Calculated properties

| compound | space group | system | method | remark | result | experimental value |
|---|---|---|---|---|---|---|
| C12H12Cl4N2Pd | P-1 | - | PBEsol | doubtful: it includes the strain energy of another functional's geometry | energy of formation -0.20 eV/atom | - |
| GeSi13 | Cm | 0.5 GPa | r2SCAN | - | hole mass (harmonic mean over directions) 0.214 m_e | - |
| SrNb2O6 (strontium metaniobate) | Pbcn | lattice fixed to that of CaNb2O6 | PBEsol | doubtful | hole mass (harmonic mean over directions) 2.102 m_e | - |
| Ge2SeTe | P21/m | - | rev-vdW-DF2 | - | lattice constant a 4.214 Å; lattice constant b 4.100 Å; lattice constant c 11.72 Å; density 5.771 g/cm³; mean distance to the nearest neighbour 2.748 Å; β of the conventional cell 91.17 ° | - |
| Sn3Ge2 | Cm | - | r2SCAN | - | shortest distance from Sn to its first shell of neighbours 2.806 Å; longest distance from Sn to its first shell of neighbours 3.600 Å | - |
| SiSe2 | P21/c | - | PBEsol | - | mean electron mass 0.76 m_e | - |
| CuGaSi2O6 | R3 | -1% biaxial strain in the (0001) plane | SevenNet-l3i5 (machine-learned potential) | - | volume 8.9 Å³/atom | - |
| Sc3InGaN5 | Imm2 | - | r2SCAN | - | volume 11.4 Å³/atom | - |
| Sc2CoNiZn2 | Pmna | - | TPSS | - | density of states within about 0.4 eV of the Fermi level 0.796 states/eV per atom | - |
| Pt2SnSi2 | P6_3/mmc | - | MACE-MPA-0 (machine-learned potential) | - | lowest optical phonon at the zone centre (negative if imaginary) 44.32 cm⁻¹ | - |
| GeSn2S4Se2 | C2/m | lattice fixed to that of HfSn2S4Se2 | HSE06+D3 | - | mean distance to the nearest neighbour 2.529 Å; mean distance from the Ge site to its 6 nearest neighbours 2.528 Å | - |
| V7Mo2 | C2/m | under biaxial strain of +2.25% in the (100) plane | r2SCAN | - | volume 14.1 Å³/atom | - |
| C22H18B2 | P2_1/c | 2 GPa | HSE06+D3 | - | volume 8.2 Å³/atom | C22H18B2 (P21/c) at ambient pressure: volume 9.31 Å³/atom (108 K, diffraction) |
| Ca3HfTiO7 | I4mm | - | SevenNet-l3i5 (machine-learned potential) | - | volume 13.3 Å³/atom | - |
| C4H5NO4S | P-1 | -1% biaxial strain in the (100) plane | HISS | - | computed band gap 5.40 eV | - |
| Ru2Ni4CoCu | C222 | lattice fixed to that of Ru2Ir4CoCu | PBEsol | doubtful | density of states within about 0.2 eV of the Fermi level 1.641 states/eV per atom; spin polarisation near the Fermi level -13.34 %; largest spin moment on one atom 1.750 μB | - |
| TaNiCo2 | P4/mmm | - | LDA | - | computed band gap 0.00 eV | - |
| Fr2NiF6 | Fm-3m | - | r2SCAN | - | computed band gap 2.28 eV | - |
| La3Mn2N3P2 | I4/mmm | - | r2SCAN | - | density 6.660 g/cm³; mean distance to the nearest neighbour 2.192 Å; lattice constant a 3.782 Å; lattice constant c 21.99 Å; mean distance from the Mn site to its 4 nearest neighbours 2.295 Å | - |
| C10H24Cu2N4O8 | P-1 | - | HSE06+D3(BJ) | not the ground state | volume 8.5 Å³/atom | volume 8.57 Å³/atom (123 K, diffraction) |
| BaSrRhH5 | Imm2 | -1.2% axial strain in the [100] direction | vdW-DF-cx | - | computed band gap 0.53 eV | - |
| NiAgIr6 | P4/mmm | lattice fixed to that of PtAgIr6 | PBEsol | - | bulk modulus 265 GPa | - |
| InBN2 | P3m1 | lattice fixed to that of GaBN2 | PBEsol | - | static permittivity 13.9 | - |
| CaMnAsH | P4/nmm | - | PET-OMat-S (machine-learned potential) | - | elastic constant C44 48.26 GPa; Poisson's ratio (Hill average) 0.265; longitudinal speed of sound in a polycrystal 4.899 km/s; transverse speed of sound in a polycrystal 2.770 km/s; elastic Debye temperature 368.7 K | - |
| SrPdCoAl5 | Imm2 | - | r²SCAN+rVV10 | - | volume 18.0 Å³/atom | - |
| PbAg2S2 | I4_1/amd | - | r2SCAN | - | hole mass (harmonic mean over directions) 0.313 m_e | - |
| NbW2Ge2Si4 | Fmm2 | - | MS-PBEl | - | density of states within about 0.2 eV of the Fermi level 0.280 states/eV per atom | - |
| Cs2CdPH | P2_1/m | - | PBEsol | doubtful | mean electron mass 0.43 m_e | - |
| CSe2 | Pa-3 | - | G0W0+BSE | - | binding energy of the lowest direct exciton 1.778 eV; energy of the lowest bright exciton 3.184 eV; refractive index at 589 nm with excitons 2.061 | - |
| Zr4V5 | I4/mmm | lattice fixed to that of Ta4V5 | r²SCAN+D3(BJ) | doubtful: the cells may be in different spin or electronic states, so their differences needn't come from the stated change | density of states within about 0.2 eV of the Fermi level 1.308 states/eV per atom | - |
| Zr4C2PSe | P-6m2 | - | PBEsol | without LO-TO splitting | top optical phonon 536 cm-1 | - |
| Hf4ZrTiS2Se10 | P1 | +1% biaxial strain in the (001) plane | r²SCAN+D3(BJ) | - | volume 24.6 Å³/atom | - |